First-principles data

compound	space group	case	method	remark	result	experimental value
GeSi7	Cmm2	(010) surface, 14.2 Å film, hydrogen-capped	HSE06@PBE	-	E_vac − E_VBM 4.75 eV	-
NaMo3Se3 (sodium molybdenum selenide)	P63/m	-	MACE-MPA-0+D3(BJ) (machine-learned potential)	-	enthalpy of formation -0.62 eV/atom	-
ordered Ta0.5Nb0.5C	P-6m2	neutral v(C) defect (next to 2 Nb and 3 Ta), simulation box of 32 atoms	LDA	-	density of electronic states g(E) within roughly 0.4 eV on either side of the Fermi level 0.406 states/eV per atom	-
ZrHf4C4N	Imm2	-	PET-MAD-S 1.6 (machine-learned potential)	-	volume per atom 12.5 A^3/atom	-
SnCs2I6 double perovskite(111)	-	7.0 Å thick	GGA-PBE	-	theoretical minimum vertical band gap 0.711 eV	-
TiNiGe (titanium nickel germanide)	Pnma	(001) facet, 10.6 Å thick	GGA-PBEsol	-	mean nearest-neighbor separation 2.425 Å; film thickness measured between the outermost atomic centers 9.250 Å; min. internuclear distance 2.310 Å	-
HfVO4 (hafnium vanadium oxide)	P21	(100) facet, 4.8 Å thick	GGA-PBEsol	-	magnetic moment per atom 0.17 Bohr magnetons per atom	-
hcp Co(0001)	P63/mmc	5.9 Å thick	GGA-PBEsol	-	surface energy σ 2.57 J/m2	Co (β (HCP), P63/mmc): mean surface energy 2.1 J/m²
Heusler AlRu2Nb	-	neutral Nb(Ru) defect, relative to the pure elements, supercell of 32 atoms	SCAN	doubtful: it includes the strain energy of another functional's geometry	defect formation enthalpy ΔHf 2.77 eV	-
scheelite WSrO4(001)	I41/a	5.9 Å thick	WC	-	E_vac − E_VBM 6.74 eV	-
ordered Ta0.5Nb0.5P(100)	Imm2	5.0 Å thick	MACE-MPA-0 (machine-learned potential)	-	surface energy σ 1.99 J/m2	-
CuGeAs	F-43m	-	r²SCAN	-	density of electronic states g(E) within roughly 0.4 eV on either side of the Fermi level 0.220 states/eV per atom	-
TaLi2SbO6	R3	neutral v(Li) defect (site 1 of 2), relative to the pure elements, supercell of 40 atoms	MACE-MPA-0 (machine-learned potential)	-	defect formation enthalpy ΔHf 3.62 eV	-
rock-salt NbC	Fm-3m	(001) surface, 13.3 Å film	GGA-PBEsol	-	mean nearest-neighbor separation 2.168 Å; film thickness measured between the outermost atomic centers 11.21 Å; min. internuclear distance 2.063 Å	-
NiCo2S4	Fd-3m	P substituting for S, 12.5% P	r²SCAN	-	density of electronic states g(E) within roughly 0.4 eV on either side of the Fermi level 0.557 states/eV per atom	-
SnGeSe2	Pmc21	sheet, 2 layers	rev-vdW-DF2	-	CBM effective mass 0.34 mₑ	-
TaMoSe4 (tantalum molybdenum selenide)	Cm	neutral v(Se) defect (site 2 of 4), simulation box of 36 atoms	r2SCAN+rVV10	-	density of electronic states g(E) within roughly 0.4 eV on either side of the Fermi level 0.407 states/eV per atom	-
Mn2RuGe (manganese ruthenium germanide)	Ama2	(100) facet, 6.1 Å thick	GGA-PBEsol	-	surface energy σ 2.32 J/m2	-
Ti2O (titanium oxide)	-	thin (10-11)-oriented layer, ~11 Å thick	GGA-PBE	-	theoretical electronic band gap 0.00 eV	-
GeSb2Se2Te2	-	free-standing 2D crystal	GGA-PBE	doubtful	electron affinity 5.40 eV	-
NbAsP	C2/m	Cl(P) defect, 1/12 substitution	r²SCAN	doubtful: it includes the strain energy of another functional's geometry	ΔE_sub 0.50 eV	-
RbAsO2	Pbcm	-	PBE+D3(BJ)	-	volume per atom 19.6 A^3/atom	volume 19.13 Å³/atom (diffraction)
HfPdBi intermetallic	I4mm	neutral Bi(Pd) defect, simulation box of 27 atoms	GGA-PBE	-	density of electronic states g(E) within roughly 0.4 eV on either side of the Fermi level 0.585 states/eV per atom	-
Y2TaNbO8 (yttrium tantalum niobium oxide)	C2	La(Y) defect (site 2 of 2), 1/4 substitution	HSE06@PBE	-	theoretical widest gap in the density of states around EF 5.705 eV; theoretical HOMO-LUMO gap 5.705 eV	-